formula; symmetry; functional; calculated energy band gap [eV]; expt.
Al2GaN3; Imm2; BEEF-vdW; 3.2; Al2GaN3 (alloy, P63mc): band gap 4.87 eV (film, optical transmittance and reflectance)
Ca3F3N; Pm-3m; HSE06; 3.3; -